First-principles data

| Crystal | Symmetry | Case | Method | Remark | Result | observed |
|---|---|---|---|---|---|---|
| Pd1 Pt1 Se4 | P21/c | [010] axis strained uniaxially by +1% | rev-vdW-DF2 | - | lattice constant a 5.918 Å; lattice constant b 7.869 Å; lattice constant c 5.777 Å; density 7.622 g/cm³; mean distance to the nearest neighbour 2.448 Å; shortest distance from Se to its first shell of neighbours 2.439 Å | - |
| cubic PbTiO3 | - | initialized in Pm-3m symmetry | SevenNet-0 (machine-learned potential) | - | formation energy -2.32 eV per atom | PbTiO3 (macedonite, P4mm): formation enthalpy = -1198.7 kJ/mol (298.15 K) |
| In1 N3 Sc2 | Immm | biaxially strained by -2.4% in the (001) plane | PBEsol | without LO-TO splitting | highest zone-center phonon 578 cm⁻¹ | - |
| Cu1 Ni1 | P-6m2 | - | PBEsol | - | density 9.428 g/cm³; mean distance to the nearest neighbour 2.464 Å; lattice constant a 2.464 Å; lattice constant c 4.093 Å; shortest distance from Ni to another atom 2.464 Å | - |
| C1 Ge5 Pb2 Si4 | P3m1 | in the Sn2Si4CGe5 lattice | revPBE | - | density of states within about 0.4 eV of the Fermi level 0.200 states/eV per atom | - |
| CuBiO2 | P4mm | at 8 GPa | PBEsol | - | volume 12.7 Å³ per atom | - |
| Ag2 In1 Mg1 | Fm-3m | - | PET-OMAD-S (machine-learned potential) | - | volume 18.3 Å³ per atom | - |
| As2Se3 | C2/m | +3% biaxial strain in the (100) plane | LDA | - | volume 23.1 Å³ per atom | unstrained As2Se3 (C2/m): volume = 23.13 Å³/atom (diffraction) |